Ca2TiRuO6 (P4/mmm)
functional: PBEsol
density: 4.748 g/cm³
mean distance to the nearest neighbour: 2.070 Å
lattice constant a: 5.468 Å
lattice constant c: 3.802 Å
mean distance from the Ru site to its 6 nearest neighbours: 1.933 Å

TaNbN2 (Fdd2)
functional: PBEsol
density of states within about 0.4 eV of the Fermi level: 0.093 states/eV per atom
energy relative to the Pmm2 order: 0.426 meV/atom

GeBi2Te4, isolated sheet
functional: PBEsol
remark: without LO-TO splitting
highest zone-center phonon frequency: 180 cm-1

Ga3Al3As5Sb (P3m1), +1% biaxial strain in the (0001) plane
functional: PET-OMat-S (machine-learned potential)
volume: 25.0 Å³/atom

α-quartz germanium dioxide (P3_221)
functional: LDA
remark: doubtful
mean distance to the nearest neighbour: 1.755 Å

Janus SnSSe (P3m1)
functional: PBE+D3(BJ)
calculated smallest direct gap: 1.232 eV

Cu2In2O5 (P6_3/mmc)
functional: PBE
formation energy: -0.93 eV/atom

Mo2S2SeTe (P3m1)
functional: PBE+D3(BJ)
mean electron effective mass: 0.61 m_e

body-centered tetragonal zinc oxide
functional: LDA+U
volume: 11.2 Å³/atom
measured: ZnO (P63mc): volume = 11.90 Å³/atom (293 K, diffraction)

Cu4NH (P-43m)
functional: PBEsol
remark: without LO-TO splitting
highest zone-center phonon frequency: 1373 cm-1

Hf4AuCu (C2/m)
functional: PBE
volume: 19.7 Å³/atom

MgZn3S2Se2 (P3m1), at a pressure of 4 GPa
functional: GLLB-SC
mean electron effective mass: 0.20 m_e

cuprite cuprous oxide, uniaxially strained by +2% along [110]
functional: PBEsol
volume: 12.8 Å³/atom
measured: unstrained Cu2O (Pn-3m): volume = 12.97 Å³/atom (diffraction)

RuPBr (P-6m2), at 0.5 GPa
functional: rVV10
lattice constant a: 3.469 Å
lattice constant c: 12.12 Å
density: 5.575 g/cm³
mean distance to the nearest neighbour: 2.571 Å
shortest distance from Br to its first shell of neighbours: 2.734 Å
longest distance from Br to its first shell of neighbours: 2.734 Å

RbCeOSe (Pmm2)
functional: PBE+D3(BJ)
net magnetic moment: 0.25 μB/atom

Ba2Mn2Sb3Bi (Immm), +3% (001) biaxial strain, out-of-plane dimension fixed
functional: PBE
net magnetic moment: 0.00 μB/atom

HfSnS4 (P-4m2), at a pressure of 3 GPa
functional: PBE
density of states within about 0.2 eV of the Fermi level: 0.107 states/eV per atom

AlB2-type yttrium diboride
functional: PET-OMAD-S (machine-learned potential)
elastic constant C44: 153.9 GPa
Poisson's ratio (Hill average): 0.152
longitudinal speed of sound in a polycrystal: 8.107 km/s
transverse speed of sound in a polycrystal: 5.195 km/s
elastic Debye temperature: 745.6 K

Au4In7Bi (Amm2)
functional: PET-OMat-S (machine-learned potential)
volume: 25.7 Å³/atom

HfZrTaNb2N5 (Imm2)
functional: SevenNet-l3i5 (machine-learned potential)
volume: 11.4 Å³/atom

brookite titanium dioxide (Pbca), biaxially strained by -1.2% in the (001) plane
functional: MACE-MPA-0 (machine-learned potential)
volume: 10.9 Å³/atom
measured: unstrained TiO2 (Pbca): volume = 10.72 Å³/atom (diffraction)

fcc copper, at a pressure of 10 GPa
functional: PBEsol
density of states within about 0.2 eV of the Fermi level: 0.286 states/eV per atom
mean Fermi velocity: 11.14 10⁵ m/s
melting point: 1749 K
measured: Cu (ccp, Fm-3m) at ambient pressure: melting point = 1083 °C

GaAlO3 (R32), biaxially strained by +1% in the (0001) plane
functional: PET-OMAD-S (machine-learned potential)
energy relative to the unstrained cell: 2.728 meV/atom
mean in-plane stress, positive in tension: 4.744 GPa

α-silicon nitride, biaxially strained by -1% in the (10-10) plane
functional: GFN1-xTB (tight binding)
energy relative to the unstrained cell: 2.455 meV/atom
mean in-plane stress, positive in tension: -3.510 GPa